Computed values

Formula  Space group  Case  Theory  Remark  Result  experiment
Cd2ZnSe3  P3m1  -  PBEsol  -  calculated Eg (direct) 0.427 eV  Cd2ZnSe3 (alloy, P63mc): band gap = 1.99 eV (295 K, photoluminescence)
monoclinic ordered In0.5Ga0.5AlS3  Cm, #8  -  MS2  doubtful  reciprocal of the direction-averaged inverse hole effective mass 0.894 m_e  -
zincblende CdS  -  -1.5% equibiaxial strain in (111)  HSE06@PBE  -  calculated Eg (direct) 1.891 eV  unstrained CdS (sphalerite, F-43m): band gap = 2.42 eV (298 K)
Ni4GeSi3  P21  -4.5% biaxial strain in the (001) plane  CHGNet 0.3.0 (machine-learned potential)  -  energy difference ΔE with respect to the unstrained lattice 16.07 meV atom⁻¹; avg. in-plane stress (+ = tension) -5.268 GPa  -
orthorhombic Ge2Si  Imm2, #44  external pressure of 4 GPa  LDA  -  lowest optical-branch frequency at the BZ center (negative for an imaginary mode) 85.73 cm⁻¹  -
rock-salt ZrC  Fm-3m  -  PBEsol  -  mean density of states in a window of roughly ±0.2 eV centred on EF 0.154 states/eV per atom; avg. Fermi velocity vF 5.583 10⁵ m/s  -
cubic AlN  F-43m, #216  fixed GaN cell  SevenNet-l3i5+D3(BJ) (machine-learned potential)  without LO-TO splitting  highest-frequency Γ mode without LO–TO splitting 558 cm⁻¹  AlN (F-43m): highest zone-centre phonon = 646 cm⁻¹ (film, infrared spectroscopic ellipsometry)
tetragonal CMg2Na4S2  P4/mmm, #123  -  r2SCAN  -  mean density of states in a window of roughly ±0.2 eV centred on EF 0.372 states/eV per atom; single-crystal elastic constant C11 82.30 GPa; single-crystal elastic constant C12 27.55 GPa; single-crystal elastic constant C13 13.37 GPa; single-crystal elastic constant C33 41.54 GPa; single-crystal elastic constant C44 17.12 GPa  -
tetragonal CCa2LaP  P4mm, #99  -1.5% equibiaxial strain in (001)  r2SCAN  -  average volume per atom 25 Å³/atom  -
trigonal ordered WS1.75Se0.25  P3m1, #156  +1.6% equibiaxial strain in (0001)  PBE+D3(BJ)  without LO-TO splitting  highest-frequency Γ mode without LO–TO splitting 427 cm⁻¹  -
half-Heusler BiPdY  -  +2% strain applied along the [110] axis  PET-MAD-S 1.6 (machine-learned potential)  -  energy difference ΔE with respect to the unstrained lattice 3.193 meV atom⁻¹; σ_uniaxial (tensile > 0) 2.025 GPa  -
cubic ordered Sn0.5Ge0.5  F-43m, #216  -  r2SCAN  -  average volume per atom 29 Å³/atom  -
tetragonal Ca2NbO6Ti  P4/mmm, #123  -  SevenNet-l3i5 (machine-learned potential)  -  average volume per atom 13 Å³/atom  -
hexagonal ordered Ba0.5Sr0.5Mg2  P6_3mc, #186  -  r2SCAN+rVV10  -  average volume per atom 32 Å³/atom  -
B2AsSb  P-4m2  -1% biaxial strain in the (001) plane  HSE06  -  calculated Eg (direct) 1.635 eV  -
half-Heusler NiSiTi  -  -3.6% equibiaxial strain in (110)  PET-MAD-S 1.6 (machine-learned potential)  -  energy difference ΔE with respect to the unstrained lattice 44.76 meV atom⁻¹; avg. in-plane stress (+ = tension) -15.19 GPa  -
trigonal Bi2GeIn2S7  P-3m1, #164  -  rev-vdW-DF2  -  density ρ 5.549 g/cm^3; average distance from each atom to its closest neighbor 2.684 Å; a 3.915 Å; cell length c 21.30 Å; mean distance between the S site and its first-shell neighbors 2.765 Å  -
Cs2O6IBr  Cm  -3% biaxial strain in the (001) plane  SevenNet-0 (machine-learned potential)  -  average volume per atom 21 Å³/atom  -
Ga3AlN4  P3m1  +1.6% uniaxial strain along [0001]  PBE0@PBE  -  calculated energy band gap 4.2 eV  Ga3AlN4 (alloy, P63mc): band gap = 3.95 eV (film, 106 nm, 300 K, spectroscopic ellipsometry)
dyscrasite (Ag3Sb)  Pmm2, #25  -  r2SCAN  -  average volume per atom 20 Å³/atom  volume = 18.93 Å³/atom (diffraction)
rhombohedral OZn  R-3m, #166  -  HSE06@PBE  -  calculated energy band gap 2.8 eV  OZn (hexagonal): band gap = 3.2 eV (300 K, direct)
BaSrHfZrO6  F-43m  -2% biaxial strain in the (001) plane  PBE  -  average volume per atom 14 Å³/atom  -
CaCdNi4O8  F-43m  -  LDA  -  ΔEf -1.4 eV/atom  -
MoSTe  R3m  -  r2SCAN+D3(BJ)  without LO-TO splitting  highest-frequency Γ mode without LO–TO splitting 419 cm⁻¹  -
tetragonal Mo3W4  I4mm, #107  -  MACE-MPA-0 (machine-learned potential)  -  single-crystal elastic constant C11 316.2 GPa; single-crystal elastic constant C12 216.1 GPa; single-crystal elastic constant C13 154.7 GPa; single-crystal elastic constant C33 417.3 GPa; single-crystal elastic constant C44 34.95 GPa  -
FeMo2  P-3m1  P-3m1 order with 42% unlike pairs  PET-OMat-S (machine-learned potential)  -  ΔEf 0.1 eV/atom  -
monoclinic ordered Si0.5Sn0.5  Cm, #8  -  PBE  -  a 14.24 Å; cell parameter along the b axis 4.262 Å; cell length c 10.48 Å; density ρ 4.396 g/cm^3; average distance from each atom to its closest neighbor 2.537 Å; interaxial angle β in the conventional cell 119.3 °  -
orthorhombic HfO5S  Pnma, #62  -  SevenNet-0 (machine-learned potential)  -  modulus of rigidity (Hill average) 38.16 GPa; Hill Young's modulus EH 103.0 GPa  -
hexagonal C2NbSi  P6_3mc, #186  -  PBE  -  lowest optical-branch frequency at the BZ center (negative for an imaginary mode) 71.08 cm⁻¹  -
MgBr2  R-3m  -  revPBE+D3  -  bulk modulus B0 28 GPa  -
tetragonal ordered Zr0.25Ti0.75O2  P-4m2, #115  +1.5% strain applied along the [110] axis  PBEsol  -  avg. transverse strain εT -0.619 %  -
orthorhombic ordered Si0.5Ge0.5  Pmma, #51  +3.6% shear, axes [010] and [100]  PBE  -  lowest optical-branch frequency at the BZ center (negative for an imaginary mode) 98.96 cm⁻¹  -